When a 2D sheet of SnPtS4 (+1% uniaxial strain along a shortest lattice vector) is calculated with HSE, the theoretical E_g (direct) is 2.638 eV.
When ordered Sn0.5Si0.5O2 (Fmmm) (on the lattice of GeSiO4) is calculated with HSE06@PBE, the theoretical E_g (direct) is 4.372 eV.
We ran RPBE on ordered AlTa0.5Nb0.5S4 (C2) and found that its theoretical E_g (direct) is 1.484 eV.
When a 2D sheet of BiCl3 (+0.8% uniaxial strain in its plane, at right angles to a shortest lattice vector) is calculated with HSE, the theoretical E_g (direct) is 4.292 eV.
Experimentally, SiC (cubic, F-43m) has a smallest direct gap of 6.0 eV (300 K). We ran mBJ on 27R-SiC (R3m) and found that its theoretical E_g (direct) is 4.181 eV.
When KSr2AsBr2 (P-6m2) is calculated with PBE+D3(BJ), the theoretical E_g (direct) is 0.821 eV.
In the lab, ScN (Fm-3m) shows a smallest direct gap of 2.1 eV (rock-salt). When rock-salt ScN is calculated with HSE, the theoretical E_g (direct) is 2.012 eV.
In experiments on W0.5Mo0.5Se2 (alloy, P63/mmc), the smallest direct gap is 1.56 eV (optical absorption at room temperature). We ran LDA on ordered W0.5Mo0.5Se2 (P-6m2) and found that its theoretical E_g (direct) is 1.274 eV.
Experiment gives unstrained SrTiO3 (perovskite, Pm-3m) a smallest direct gap of 3.75 eV (ellipsometry). We ran HSE on SrTiO3 (P6_3/mmc) (+2% uniaxial strain along [1-100]) and found that its theoretical E_g (direct) is 3.334 eV.
As measured, Ba0.5Sr0.5TiO3 (alloy, Pm-3m) has a smallest direct gap of 3.96 eV (film, optical transmittance). We ran GW (G0W0 from PBE) on ordered Ba0.5Sr0.5TiO3 (Fm-3m) and found that its theoretical E_g (direct) is 3.270 eV.
We ran TASK on SrGa2As2 (P21/c) (-3% biaxial strain in the (001) plane, other dimensions held) (remark: doubtful: the k-points may have missed a band edge, or a crossing of bands) and found that its theoretical E_g (direct) is 2.178 eV.
We ran GGA-PBE on CaHgGeSe3 (P-6) and found that its theoretical E_g (direct) is 1.385 eV.
When MgBe2N2 (P-3m1) is calculated with GW (G0W0 from PBE), the theoretical E_g (direct) is 6.712 eV.
When ordered PbZr0.5Ti0.5O3 (Pmm2) (-1% biaxial strain in the (001) plane) is calculated with HSE, the theoretical E_g (direct) is 3.621 eV.
We ran GW (G0W0 from PBE) on BC2N (Pmm2) and found that its theoretical E_g (direct) is 3.247 eV.
When a 2D sheet of IrNbS4 (on the lattice of TaNbS4) is calculated with GGA-PBE (remark: doubtful: the gap is so narrow that the bands may be crossed or inverted), the theoretical E_g (direct) is 0.172 eV.
Measurements on GaAs (F-43m) find a band gap of 1.4 eV (zincblende). When zinc-blende GaAs (F-43m) is calculated with GW (G0W0 from LDA), the theoretical E_g (direct) is 0.979 eV.
As measured, CdF2 (Fm-3m) has a smallest direct gap of 8.4 eV. We ran LDA on cubic CdF2 and found that its theoretical E_g (direct) is 3.404 eV.
When HfSnO4 (P4/mmm) is calculated with HSE, the theoretical E_g (direct) is 2.384 eV.
We ran GGA-PBE on ScInYN3 (P-3m1) and found that its theoretical E_g (direct) is 0.954 eV.
When PbCaTiSnO6 (I-4) is calculated with GGA-PBE, the theoretical E_g (direct) is 2.478 eV.
We ran PBE+D3(BJ) on ordered SnS0.5Se1.5 (P3m1) and found that its theoretical E_g (direct) is 0.937 eV.
We ran rev-vdW-DF2 on ordered CdSe0.75Te0.25 (P3m1) (-1.5% uniaxial strain along [0001]) (remark: doubtful: the gap is so narrow that the bands may be crossed or inverted) and found that its theoretical E_g (direct) is 0.027 eV.
When YSc2AlN4 (P2/m) is calculated with GGA-PBEsol, the theoretical E_g (direct) is 0.163 eV.